Computed values

r²SCAN+U predicts that FeAuF6 [P-1, No. 2] has a density of 5.53 g/cm³. HSE06 gives RuSi4P4 [P1, No. 1] a calculated least direct gap of 2.42 eV. r2SCAN gives Ca2Be3SiAs2 [P63/mmc, No. 194] a density of 3.26 g/cm³, an energy above competing phases of 48 meV/atom and a cohesive energy of 3.87 eV/atom. r²SCAN+U predicts that KCoO2 [I-42d, No. 122] (gap: own, wavelength: 589, thickness: 500) has a calculated height of the onset of absorption above the band gap of 0.04 eV, a calculated Kane energy of the transition across the least direct gap of 0.20 eV, a spread of the onset of absorption between polarisations of 0.20 eV, an absorption coefficient at 589 nm of 0.04 per μm, a limiting solar efficiency of a film 500 nm thick of 28.7 % and a refractive index at 589 nm of 2.57. r²SCAN+rVV10 gives Gd2Fe2Br [P63/mmc, No. 194] a calculated band gap of 0.00 eV. r²SCAN+U+rVV10 predicts that VTcBr2Cl4 [C2/m] has a largest atomic moment of 2.19 μB, a magnetisation of 0.00 T and a lead of parallel spins over the best other order of -115 meV per magnetic atom. r2SCAN predicts that BaHgO2 [P-6m2, No. 187] has a volume of 23.1 Å³ per atom. In the lab, BaHgO2 (P6322) shows a volume of 20.59 Å³/atom (diffraction). PBE predicts that MgGa [P4/mmm, No. 123] has a shear modulus of 21 GPa and a Young's modulus of 54 GPa. r2SCAN gives Li4Ni3AlO8 [C2/m] a formation energy of -1.90 eV per atom. r2SCAN predicts that Co3Si4O12 [C2/m] has a formation energy of -2.32 eV per atom. r2SCAN predicts that thortveitite-type Cd2As2O7 [C2/m] has a calculated band gap of 2.46 eV. r2SCAN gives copper uranate [P21/c, No. 14] a density of 7.72 g/cm³, an energy above competing phases of 6 meV/atom and a cohesive energy of 5.86 eV/atom.